Calculated properties

At the r2SCAN meta-GGA level, ThZrP2 (R-3m) shows an energy of formation of -1.61 eV per atom.

According to r2SCAN meta-GGA, RbBr3 (R-3m) has an energy of formation of -1.03 eV per atom. In the lab, RbBr3 (Pnma) shows a formation enthalpy of -100 kcal/mol, or -1.084 eV/atom (298 K).

At the rev-vdW-DF2 level, SiAsCl (Pmn2_1) shows an energy of formation of -0.57 eV per atom.

According to r2SCAN meta-GGA, Fe2PtGe (F-43m) has an energy of formation of -0.14 eV per atom.

According to DFT (PBE), CaSc2CuC4 (Immm) has an energy of formation of -0.13 eV per atom.

At the r2SCAN+rVV10 level, AgNbSeS (R-3m) shows an energy of formation of -0.78 eV per atom.

According to r2SCAN+D4, Ge2As2Te (Cmc2_1) has an energy of formation of 0.01 eV per atom.

At the r2SCAN+rVV10 level, CsAuSe2 (C2/c) shows an energy of formation of -0.64 eV per atom.

At the r2SCAN meta-GGA level, Li2SrSb2 (I4/mmm) shows an energy of formation of -0.88 eV per atom.

According to r2SCAN+D4, ScSF (C2/m) has an energy of formation of -3.07 eV per atom.

According to r2SCAN+rVV10, AgBiS2 (Fd-3m) has an energy of formation of -0.33 eV per atom. Experiment gives AgBiS2 (phase not stated) a formation enthalpy of -118.6 kJ/mol (298 K, EMF).

According to r2SCAN+rVV10, rock-salt NdSe (Fm-3m) has an energy of formation of -2.13 eV per atom. When NdSe (Fm-3m) is measured, the formation enthalpy is -359.82 kJ/mol.

At the r2SCAN meta-GGA level, GeWN2S (P3m1) shows an energy of formation of -0.49 eV per atom.

According to r2SCAN+rVV10, KHgAs (P6_3/mmc) has an energy of formation of -0.45 eV per atom.

According to r2SCAN+rVV10, Li2Y2S3 (R-3m) has an energy of formation of -1.95 eV per atom.

According to DFT (PBEsol), LiYZn4 (Cmmm) has an energy of formation of -0.29 eV per atom.

According to r2SCAN meta-GGA, Cs2NbSbO6 (P2_1/m) has an energy of formation of -2.19 eV per atom.

At the r2SCAN meta-GGA level, corundum-type dicobalt trioxide shows an energy of formation of -1.32 eV per atom.

At the r2SCAN meta-GGA level, K2PtZnO (I4mm) shows an energy of formation of -0.50 eV per atom.

According to r2SCAN meta-GGA, Sc2Tc3Si (P6_3/mmc) has an energy of formation of -0.52 eV per atom.

According to r2SCAN+rVV10, indium(II) selenide (Pnnm) has an energy of formation of -0.64 eV per atom. Experimentally, InSe (R3m) has a formation enthalpy of -118 kJ/mol, or -0.6114 eV/atom (powder, 298 K, standard enthalpy from Barin's thermochemical tables).

At the r2SCAN+rVV10 level, maslovite (BiPtTe) shows an energy of formation of -0.37 eV per atom.

At the r2SCAN+rVV10 level, Li2SnO2 (C2/c) shows an energy of formation of -1.83 eV per atom.

At the HSE06 hybrid DFT level, gamma-dimagnesium silicate shows an energy of formation of -2.87 eV per atom. Measurements on Mg2SiO4 (Fd-3m) find a formation enthalpy of -2133 kJ/mol, or -3.1584 eV/atom (γ, 298 K).

According to r2SCAN meta-GGA, NaClO2 (C2/c) has an energy of formation of -0.72 eV per atom. In experiments on it, the formation enthalpy is -72.65 kcal/mol (298 K).

According to r2SCAN+D4, Bi2Cl (C2/m) has an energy of formation of -0.49 eV per atom.

According to r2SCAN meta-GGA, MoRh2Zn (P4/mmm) has an energy of formation of -0.34 eV per atom.

At the rev-vdW-DF2 level, HfBiH (P4/nmm) shows an energy of formation of -0.31 eV per atom.

According to r2SCAN meta-GGA, Ba3ZnO4 (R3m) has an energy of formation of -2.43 eV per atom.

According to r2SCAN+U, Na5Cr(PO4)2F2 (P-3) has an energy of formation of -2.63 eV per atom.

At the r2SCAN meta-GGA level, Na2AuH6 (Fm-3m) shows an energy of formation of -0.03 eV per atom.

At the r2SCAN+rVV10 level, Li2BaSnSe4 (I-42m) shows an energy of formation of -1.36 eV per atom.